Measurements on CsH (Fm-3m) find a volume of 32.40 Å³/atom (diffraction).
Task: estimate the the RPA on the volume (on r²SCAN's orbitals) result for CsH (Pm-3m).
Answer: RPA equilibrium volume 26.87 Å³ per atom

Q: What does the RPA on the volume (on r²SCAN's orbitals) give for CaMoN3 (C2/m)?
A: The RPA equilibrium volume is 13.91 Å³ per atom.

Task: estimate the the RPA on the volume (on r²SCAN's orbitals) result for Sr2Th4H13 (Pmm2).
Answer: RPA equilibrium volume 13.09 Å³ per atom

Q: What does the RPA on the volume (on r²SCAN's orbitals) give for VCoB4 (R3m)?
A: The RPA equilibrium volume is 8.02 Å³ per atom.

Measurements on CsICl2 (R-3m) find a volume of 35.27 Å³/atom (diffraction).
Task: estimate the the RPA on the volume (on r²SCAN's orbitals) result for CsICl2 (R-3m).
Answer: RPA equilibrium volume 34.36 Å³ per atom

Task: estimate the the RPA on the volume (on r²SCAN's orbitals) result for Fr5InTe4 (P-42m).
Answer: RPA equilibrium volume 57.81 Å³ per atom

In experiments on Na2BeO2 (P21), the volume is 11.89 Å³/atom (diffraction).
Q: What does the RPA on the volume (on PBEsol's orbitals) give for Na2BeO2 (Fmmm)?
A: The RPA equilibrium volume is 10.78 Å³ per atom.

Q: What does the RPA on the volume (on r²SCAN's orbitals) give for CsRb2TlAt4 (P4/mmm)?
A: The RPA equilibrium volume is 43.33 Å³ per atom.

Q: What does the RPA on the volume (on r²SCAN's orbitals) give for MgCO3·5H2O (P1)?
A: The RPA equilibrium volume is 8.58 Å³ per atom.

Task: estimate the the RPA on the volume (on r²SCAN's orbitals) result for Mg2Cd3S5 (C2).
Answer: RPA equilibrium volume 23.84 Å³ per atom

Q: What does the RPA on the volume (on r²SCAN's orbitals) give for Hf3O4H4 (P21/m)?
A: The RPA equilibrium volume is 8.74 Å³ per atom.

Task: estimate the the RPA on the volume (on PBEsol's orbitals) result for NaBaGeTaO6 (F-43m).
Answer: RPA equilibrium volume 11.93 Å³ per atom

Task: estimate the the RPA on the volume (on r²SCAN's orbitals) result for Re4OsC (P-6m2).
Answer: RPA equilibrium volume 12.92 Å³ per atom

Task: estimate the the RPA on the volume (on r²SCAN's orbitals) result for Li2Pd(OH)6 (P-3).
Answer: RPA equilibrium volume 7.38 Å³ per atom

Task: estimate the the RPA on the volume (on r²SCAN's orbitals) result for CsAgI2 (Cmcm).
Answer: RPA equilibrium volume 39.94 Å³ per atom

Q: What does the RPA on the volume (on r²SCAN's orbitals) give for Li5AsO (P21/m)?
A: The RPA equilibrium volume is 12.26 Å³ per atom.

Q: What does the RPA on the volume (on r²SCAN's orbitals) give for NaV3O6 (P-6)?
A: The RPA equilibrium volume is 10.33 Å³ per atom.

Task: estimate the the RPA on the volume (on r²SCAN's orbitals) result for Sc3Ge (Pnma).
Answer: RPA equilibrium volume 21.95 Å³ per atom

Q: What does the RPA on the volume (on r²SCAN's orbitals) give for Ca2Al2SiO6(OH)2 (I-42m)?
A: The RPA equilibrium volume is 11.51 Å³ per atom.

Q: What does the RPA on the volume (on r²SCAN's orbitals) give for SrTa2H6 (Fd-3m)?
A: The RPA equilibrium volume is 9.86 Å³ per atom.

Task: estimate the the RPA on the volume (on r²SCAN's orbitals) result for Sr2CdO2I2 (P2_1/c).
Answer: RPA equilibrium volume 25.13 Å³ per atom

Experiment gives MgAl2(AsO4)2(OH)2·8H2O (P-1) a volume of 8.80 Å³/atom (diffraction).
Task: estimate the the RPA on the volume (on r²SCAN's orbitals) result for MgAl2(AsO4)2(OH)2·8H2O (P-1).
Answer: RPA equilibrium volume 8.60 Å³ per atom

Task: estimate the the RPA on the volume (on r²SCAN's orbitals) result for C15 YFe2.
Answer: RPA equilibrium volume 16.67 Å³ per atom

Q: What does the RPA on the volume (on r²SCAN's orbitals) give for SrCaThPo4 (P2/m)?
A: The RPA equilibrium volume is 40.41 Å³ per atom.

Q: What does the RPA on the volume (on r²SCAN's orbitals) give for Na3LiFe4O12 (R3)?
A: The RPA equilibrium volume is 10.72 Å³ per atom.

Q: What does the RPA on the volume (on r²SCAN's orbitals) give for Al2GeO5 (Pnnm)?
A: The RPA equilibrium volume is 11.38 Å³ per atom.

Q: What does the RPA on the volume (on r²SCAN's orbitals) give for MgReN3 (Cmme)?
A: The RPA equilibrium volume is 18.19 Å³ per atom.

Task: estimate the the RPA on the volume (on r²SCAN's orbitals) result for CaSnCl6 (R-3).
Answer: RPA equilibrium volume 25.64 Å³ per atom

Q: What does the RPA on the volume (on r²SCAN's orbitals) give for La3InO6 (R3)?
A: The RPA equilibrium volume is 16.11 Å³ per atom.

Q: What does the RPA on the volume (on r²SCAN's orbitals) give for SrB2O3(OH)2 (P2_1)?
A: The RPA equilibrium volume is 8.70 Å³ per atom.

Task: estimate the the RPA on the volume (on r²SCAN's orbitals) result for Li2Si2O5·10H2O (C2).
Answer: RPA equilibrium volume 7.87 Å³ per atom

Task: estimate the the RPA on the volume (on r²SCAN's orbitals) result for SrCdHf2O6 (Cmcm).
Answer: RPA equilibrium volume 12.93 Å³ per atom